r²SCAN gives L10 NiPd a net spin moment of 0.60 μB/atom.

r²SCAN predicts that BaTa2O6 (Fm-3m, #225) has a mean atomic volume of 14.1 Å^3/atom.

When Na2WO4 (Fd-3m) is measured, the formation enthalpy is -1543.9 kJ/mol. r²SCAN gives Na2WO4 (Fddd, #70) a formation energy of -2.29 eV atom⁻¹.

Experiment gives NaInS2 (R-3m) a volume of 20.76 Å³/atom (diffraction). GGA-PBE gives NaInS2 (Fd-3m, #227) a mean atomic volume of 21.4 Å^3/atom.

r²SCAN gives BaSiN2 (Cmce, #64) a net spin moment of 0.00 μB/atom.

r²SCAN gives Ca5P8 (C2/m, #12) a net spin moment of 0.00 μB/atom.

r²SCAN gives GdRhIrSi2 (P4/nmm, #129) a mean atomic volume of 16.5 Å^3/atom.

rev-vdW-DF2 predicts that SbSiSe3 (R-3, #148) has a net spin moment of 0.00 μB/atom.

GGA-PBE gives ZnBe2Cl6 (I-42d) a mass density of 2.24 g cm⁻³, an E_compound − E_competing phases of 22 meV/atom and a cohesion energy of 3.26 eV atom⁻¹.

r²SCAN+rVV10 predicts that Sb2Te2Se (P2_1/m, #11) has a mass density of 5.99 g cm⁻³ and a cohesion energy of 2.83 eV atom⁻¹.

r²SCAN+rVV10 gives Cs2SrMgBi2 (P2_1/m, #11) a B0 of 17 GPa.

HSE06 predicts that ordered AgI0.5Br0.5 (Pna2_1, #33) has a theoretical minimum vertical gap between the valence and conduction bands of 2.46 eV.

GGA-PBE predicts that Cs2MnI6 (Fm-3m, #225) has a mean atomic volume of 44.6 Å^3/atom.

r²SCAN predicts that YNb3O6 (Immm) has a mass density of 6.26 g cm⁻³, an E_compound − E_competing phases of 87 meV/atom and a cohesion energy of 6.95 eV atom⁻¹.

PBEsol+U+V (U and V by linear response) gives VOF (Cm, #8) (element: V) an energy gap at the PBEsol+U+V level of 3.07 eV.

GGA-PBE predicts that Mn2ReN3 (P6_3/mmc, #194) has a mean atomic volume of 10.3 Å^3/atom.

r²SCAN+U predicts that RbFeF5 (Cm, #8) has a mean atomic volume of 17.7 Å^3/atom.

r²SCAN gives ThMnSbN (P4/nmm, #129) a mean atomic volume of 21.3 Å^3/atom.

r²SCAN+U+rVV10 gives RbMnO2 (Pmmn, #59) a mass density of 5.03 g cm⁻³ and an E_compound − E_competing phases of 64 meV/atom.

r²SCAN predicts that MnGeTe3 (P-31m, #162) has a mass density of 5.61 g cm⁻³, an E_compound − E_competing phases of 2 meV/atom, a cohesion energy of 3.05 eV atom⁻¹ and an electronic density of states at the Fermi level N(EF) of 0.43 per eV per atom.

GGA-PBE predicts that CsCaInSe3 (Cmcm, #63) has a mean atomic volume of 34.9 Å^3/atom.

In experiments on LiI (Fm-3m), the density is 4.08 g/cm³ (298 K, Eu-activated) and the cohesive energy is 529 kJ/mol (heats of formation). r²SCAN+rVV10 gives LiI (P6_3/mmc, #194) a mass density of 3.89 g cm⁻³ and a cohesion energy of 2.78 eV atom⁻¹.

HSE06 gives Ca2Zr3O8 (R-3m, #166) a mean atomic volume of 14.4 Å^3/atom.

GGA-PBE predicts that NaMn2F6 (P-1, #2) has a net spin moment of 0.00 μB/atom.